We ran HSE12s on ordered Pd4Te0.5S0.5 in P-4, no. 81 (biaxially strained by -2.4% in the (001) plane) and found that its volume per atom is 16 Å^3/atom. When Li2MgH4 in I4/mmm, no. 139 is calculated with r2SCAN meta-GGA, the ΔHf is -0.3 eV atom⁻¹. We ran DFT (PBEsol) on Au2Cu in I4/mmm, no. 139 and found that its DOS near EF (about ±0.2 eV) is 0.300 states/eV per atom, its average Fermi velocity is 10.58 10⁵ m/s, its Voigt–Reuss–Hill shear modulus is 31.01 GPa, its VRH-averaged elastic modulus E is 87.73 GPa, its Poisson's ratio νH in the Hill approximation is 0.415 and its vL (polycrystal) is 3.568 km s⁻¹. When MoSi2C3 in P3m1 is calculated with PET-OMat-S (machine-learned potential), the compression modulus is 205 GPa. When CuSn4 in Ccce is calculated with DFT (PBEsol) (remark: without LO-TO splitting), the top zone-centre optical mode is 159 1/cm. We ran DFT-LDA on GaB3As2PSb in Cm, no. 8 and found that its Voigt–Reuss–Hill shear modulus is 87.50 GPa, its VRH-averaged elastic modulus E is 209.1 GPa, its Poisson's ratio νH in the Hill approximation is 0.195, its HV (empirical estimate) is 13.21 GPa and its vL (polycrystal) is 6.596 km s⁻¹. When Sc2TeS in R3m (+2% biaxial strain in the (11-20) plane) is calculated with r2SCAN meta-GGA (remark: doubtful: the average over energy may be far from the value at the Fermi level itself, and can even change the other way), the DOS near EF (about ±0.2 eV) is 0.222 states/eV per atom. When Sn2SiGe2 in Cm is calculated with HSE06 hybrid DFT, the ΔHf is 0.1 eV atom⁻¹. We ran rev-vdW-DF2 on KTlBa2Br6 in R3, no. 146 and found that its lowest zone-centre optic mode frequency (negative when imaginary) is 32.87 1/cm. When ordered Mg0.25Zn0.75Se0.75Te0.25 in R3m, no. 160 is calculated with DFT (PBEsol), the directionally averaged hole effective mass (harmonic mean) is 0.255 m_e. When Cs2SeI4 in I4/mmm, no. 139 is calculated with DFT (PBEsol) (remark: without LO-TO splitting), the top zone-centre optical mode is 152 1/cm. When SiC in P42/mnm (-0.8% biaxial strain in the (001) plane) is calculated with EDIP (force field), the volume per atom is 11 Å^3/atom. When unstrained SiC (24-layer polytype, R3m) is measured, the volume is 10.37 Å³/atom (diffraction). When Cs2RbAgF4 in Immm, no. 71 is calculated with TPSS (remark: doubtful: it includes the strain energy of another functional's geometry), the ΔHf is -2.2 eV atom⁻¹. We ran r2SCAN+rVV10 on ordered Ta0.5Nb0.5Co2Al3 in I4/mmm, no. 139 (cell parameters taken from TaNbRh4Al6) and found that its net spin moment is 0.2 μ_B/atom. We ran r2SCAN meta-GGA on Cs3K2AuSb2 in R-3m, no. 166 and found that its density ρ is 4.603 g/cm3, its average distance from each atom to its closest neighbor is 3.319 Å, its cell length a is 6.250 Å, its c lattice constant is 29.35 Å and its ⟨dNN⟩ (Au site, 2-fold coordination) is 2.676 Å. When RbLi2YCl6 in R-3, no. 148 (under an applied pressure of 4 GPa) is calculated with DFT (PBEsol), the lowest zone-centre optic mode frequency (negative when imaginary) is 54.02 1/cm, the relative permittivity εr (electronic contribution, averaged over directions) is 2.871, the directionally averaged long-wavelength refractive index is 1.694 and the linear birefringence (e-ray index minus o-ray index) is -0.095. When ordered Sr0.5Ca0.5RuGe in P4mm, no. 99 is calculated with r2SCAN meta-GGA, the volume per atom is 22 Å^3/atom. When LaRhAsF in P4/nmm, no. 129 is calculated with vdW-DF3-opt2 (remark: doubtful: it includes the strain energy of another functional's geometry), the ΔHf is -2.1 eV atom⁻¹. When B2 RuAl in Pm-3m, no. 221 (uniaxial [001] strain of -3.6%) is calculated with DFT-LDA, the DOS near EF (about ±0.2 eV) is 0.747 states/eV per atom and the average Fermi velocity is 5.849 10⁵ m/s. We ran HSE06 hybrid DFT on Nb3Mn2Pd in P4/mmm, no. 123 (remark: without LO-TO splitting) and found that its top zone-centre optical mode is 309 1/cm. When Sc3CoAl3Ge2 in P-62m is calculated with TM, the DOS near EF (about ±0.4 eV) is 0.347 states/eV per atom. We ran r2SCAN-L on Ir3Ga2Al in P4/mmm and found that its ΔHf is -0.6 eV atom⁻¹. We ran HSEsol on CaZnGe in P63/mmc, no. 194 and found that its computed energy band gap is 0.0 eV. We ran DFT (PBEsol) on Ti4Co3Cu in Pmmm, no. 47 (+3% shear deformation between [100] and [010]) (remark: without LO-TO splitting) and found that its top zone-centre optical mode is 307 1/cm.